Task: estimate the DD-r2SCANH result for MgLa$_{2}$TiO$_{6}$ in R-3, rhombohedral.
Answer: calculated minimum direct band gap 5.685 eV

Task: estimate the HSE06 result for CsLaHgBr$_{6}$ in P312, trigonal (1 GPa).
Answer: calculated minimum direct band gap 3.252 eV

Task: estimate the HSE06 result for trilithium niobate in I4/mmm, tetragonal (3 GPa).
Answer: calculated minimum direct band gap 2.718 eV

Task: estimate the rVV10 result for PtPdSe4 in P21/c (remark: doubtful: the gap is so narrow that the bands may be crossed or inverted).
Answer: calculated minimum direct band gap 0.619 eV

Q: What does AM05 give for LaPO$_{3}$ in R3m, rhombohedral (at the lattice parameters of LaAsO$_{3}$)?
A: The calculated minimum direct band gap is 3.039 eV.

Q: What does GW (G0W0 from r2SCAN) give for ZrRu$_{2}$Si in Fm-3m, cubic (uniaxially strained by -3% along [001])?
A: The calculated minimum direct band gap is 0.668 eV.

Task: estimate the r2SCAN0 result for SnGeBi$_{2}$Te$_{5}$ in R3m, rhombohedral.
Answer: calculated minimum direct band gap 0.987 eV

Task: estimate the M08-SO result for HfSnO$_{4}$ in I-4m2, tetragonal (under biaxial strain of +1.6% in the (110) plane).
Answer: calculated minimum direct band gap 7.955 eV

Task: estimate the HSE06 result for barium yttrium oxide in Cmcm, orthorhombic (at the lattice parameters of BaLa$_{2}$O$_{4}$).
Answer: calculated minimum direct band gap 4.553 eV

Task: estimate the HSE06 result for Al$_{3}$PAsSb in Cm, monoclinic (sheared by +6.75% between the [010] and [001] axes).
Answer: calculated minimum direct band gap 1.333 eV, strain energy E$_{s}$ 15.19 meV atom⁻¹ and shearing stress 2.991 GPa

Q: What does PBEsol give for Bi2GeTe4 in C2/m (remark: doubtful: the gap is so narrow that the bands may be crossed or inverted)?
A: The calculated minimum direct band gap is 0.821 eV.
Measurements on Bi2GeTe4 (alloy, R-3m) find a band gap of 0.18 eV (10 K, photon-energy-dependent ARPES).

Task: estimate the PBE0 result for Ba2Ca2P2O in I4/mmm.
Answer: calculated minimum direct band gap 1.836 eV

Task: estimate the SCAN0 result for Cd$_{2}$Zn$_{2}$S$_{3}$Te in R3m, rhombohedral.
Answer: calculated minimum direct band gap 1.352 eV

Q: What does HSE06+D3 give for Ca$_{2}$Al$_{2}$Se$_{5}$ in P-3m1, trigonal?
A: The calculated minimum direct band gap is 1.707 eV.

Q: What does r²SCAN give for Li$_{5}$YO$_{4}$ in C2/m, monoclinic?
A: The calculated minimum direct band gap is 2.295 eV.

Q: What does AM05 give for SrAl$_{2}$Se$_{4}$ in I422, tetragonal?
A: The calculated minimum direct band gap is 3.189 eV.

Task: estimate the HISS result for Cu$_{2}$CdHfSe$_{2}$Te$_{2}$ in Fmm2, orthorhombic.
Answer: calculated minimum direct band gap 2.054 eV

Q: What does HSE06 give for LaRhH$_{6}$ in R-3m, rhombohedral?
A: The calculated minimum direct band gap is 3.272 eV.

Q: What does HSE06 give for Ti2SnGeO8 in Cmmm?
A: The calculated minimum direct band gap is 3.143 eV.

Q: What does HISS give for Li$_{3}$Cl$_{2}$At in Imm2, orthorhombic?
A: The calculated minimum direct band gap is 4.587 eV, the Hill-averaged shear modulus G$_{H}$ is 7.71 GPa, the VRH-averaged elastic modulus E is 20.61 GPa, the ν$_{H}$ is 0.337, the polycrystalline longitudinal elastic wave velocity v$_{l}$ is 3.049 km s⁻¹ and the polycrystalline shear wave velocity is 1.511 km s⁻¹.

Q: What does mTASK give for Mg2Si2P3As in C2?
A: The calculated minimum direct band gap is 2.445 eV.

Q: What does HISS give for Ag3NbS2TeSe in Cm (+2% biaxial strain in the (001) plane)?
A: The calculated minimum direct band gap is 2.774 eV.

Task: estimate the evGW@r2SCAN result for GaAlS$_{2}$Se in Cm, monoclinic.
Answer: calculated minimum direct band gap 3.888 eV

Task: estimate the HISS result for Zr$_{2}$SnS$_{2}$Se$_{4}$ in P3m1, trigonal.
Answer: calculated minimum direct band gap 2.030 eV

Task: estimate the HSE06 result for Sr$_{3}$BrCl$_{5}$ in Amm2, orthorhombic.
Answer: calculated minimum direct band gap 6.268 eV

Q: What does SOGGA give for HgMg$_{4}$STe$_{4}$ in R3m, rhombohedral?
A: The calculated minimum direct band gap is 0.593 eV.

Task: estimate the HSE06 result for Li$_{3}$H$_{2}$F in P-3m1, trigonal.
Answer: calculated minimum direct band gap 5.465 eV

Task: estimate the r²SCAN result for RbAgCdTe$_{2}$ in I-4m2, tetragonal.
Answer: calculated minimum direct band gap 1.371 eV

Q: What does DD-PBE0 give for RbCdYBr$_{5}$Cl in P1, triclinic (uniaxial ε_[001] = +2%, ε$_{⊥}$ = 0)?
A: The calculated minimum direct band gap is 6.201 eV.

Task: estimate the HISS result for Pb$_{2}$CdSn$_{2}$S$_{5}$ in R-3m, rhombohedral.
Answer: calculated minimum direct band gap 0.802 eV

Task: estimate the DSH result for Mg$_{2}$STe in R3m, rhombohedral.
Answer: calculated minimum direct band gap 3.111 eV

Task: estimate the r2SCAN+rVV10 result for titanium(IV) oxide in Pmn2$_{1}$, orthorhombic (at the lattice parameters of HfO$_{2}$).
Answer: calculated minimum direct band gap 2.474 eV
Experiment gives unstrained TiO2 (anatase, I41/amd) a smallest direct gap of 3.98 eV (experiment quoted from earlier work).